Calculated properties

crystal; symmetry; case; functional; remark; theoretical smallest direct gap [eV]; measured
α-magnesium antimonide; -; +1.6% uniaxial strain parallel to [0001]; GW (G₀W₀@PBE); -; 1.752; -
HgSeTeZn; P3m1; in the unit cell of CdZnSeTe; HSE06 hybrid DFT; -; 0.572; -
AgCl6Cs2Y; Fm-3m; +2% (001) biaxial strain; DFT (PBEsol); -; 3.961; -
LuScSi2O7; C2; at 8 GPa; PW91; -; 5.015; -
ordered PbS0.5Se0.5; Pmm2; +1% uniaxial strain parallel to [010]; HSE06 hybrid DFT; doubtful: the step to a band edge, which was taken from another method's bands, may not hold here; 1.002; unstrained PbS0.5Se0.5 (alloy, Fm-3m): band gap 0.33 eV (300 K)
HfO6Pb2Zr; P4/mmm; in the unit cell of Ba2HfZrO6; DFT (PBE); -; 2.276; -
zinc-blende GaP; F-43m; -; GW (G₀W₀@PBE); -; 2.333; smallest direct gap 2.78 eV (zincblende, 300 K)
ordered GaSe0.25S0.75; Pm; -; GW (G₀W₀@PBE); -; 2.872; -
K2NbO6Ta; P4mm; +1.6% (001) biaxial strain; HSE06@PBE; -; 4.021; -
Ge3SiO8; Cmmm; -; DFT (PBE); -; 1.799; -
ordered Hf0.25Ti0.75O2; Cm; -1.5% (100) biaxial strain; DFT (PBE); -; 2.933; -
ordered GaSe0.5S0.5; R3m; -; GW (G₀W₀@PBE); -; 2.118; -
ordered Mg0.5Cd0.5Te; P3m1; -; PBE0; -; 2.886; -
CaCl4Sn; P4/nmm; pressure: 4 GPa; HSE06@PBE; -; 4.016; -
Pb2Se4Si; P2_1/c; +1% uniaxial strain parallel to [001]; DFT (PBE); -; 1.843; -
BiO6Pb2Sc; P4/mmm; pressure: 6 GPa; PBE0; -; 1.753; -
ordered W0.5Mo0.5O3; P4cc; pressure: 2.5 GPa; HSE06@PBE; -; 2.513; -
KLiNb2O6; R32; -; DFT (PBEsol); -; 1.945; -
CdAl2O4 (cadmium aluminate); Fd-3m; in the unit cell of ZnAl2O4; r2SCAN meta-GGA; -; 3.835; -
InGa2BN4; P3m1; on the lattice of InAl2BN4; DFT (PBE); -; 0.961; -
Al4SSe2Te; P3m1; -; GW (G₀W₀@PBE); -; 2.378; -
InGaAlP3; P3m1; +2% biaxial strain in the (0001) plane, other dimensions held; HSE06@PBE; -; 1.724; -
cubic cesium germanium trichloride; -; -; GW (G₀W₀@LDA); -; 1.868; -
TiO2 (titania); P4_2/nmc; -; r2SCAN meta-GGA; -; 2.958; TiO2 (anatase, I41/amd): smallest direct gap 3.98 eV (experiment quoted from earlier work)